Computed values

compound, space group, theory, remark, result, experiment
Ac2O2BrCl, P4mm, r2SCAN meta-GGA, -, mean electronic relative permittivity 3.904; long-wavelength refractive index (mean over directions) 1.976; birefringence (extraordinary less ordinary index) -0.038, -
LaTeO4F, C2/m, SG4, -, mean electronic relative permittivity 3.030; long-wavelength refractive index (mean over directions) 1.741, -
Fr2NiCl6, Fm-3m, DFT (PBEsol), doubtful, mean electronic relative permittivity 3.655; long-wavelength refractive index (mean over directions) 1.912, -
CsRbBrI, P4/mmm, DFT (PBEsol), -, mean electronic relative permittivity 2.726; long-wavelength refractive index (mean over directions) 1.651, -
α-Li2O, -, DFT (PBEsol), -, mean electronic relative permittivity 2.956; long-wavelength refractive index (mean over directions) 1.719; birefringence (extraordinary less ordinary index) 0.000, "electronic permittivity = 2.68 (infrared reflectivity), refractive index = 1.644 (at 589 nm, handbook value)"
chalcopyrite CdSiP2, -, r2SCAN meta-GGA, -, mean electronic relative permittivity 9.607; long-wavelength refractive index (mean over directions) 3.099, "refractive index = 3.379 (at 632.8 nm, along c, 300 K)"
Ca2NF, Fd-3m, DFT-LDA, -, mean electronic relative permittivity 4.480; long-wavelength refractive index (mean over directions) 2.117; birefringence (extraordinary less ordinary index) 0.000, -
ZnHfO3, R-3, DFT (PBEsol), -, mean electronic relative permittivity 4.694; long-wavelength refractive index (mean over directions) 2.167; birefringence (extraordinary less ordinary index) -0.125, -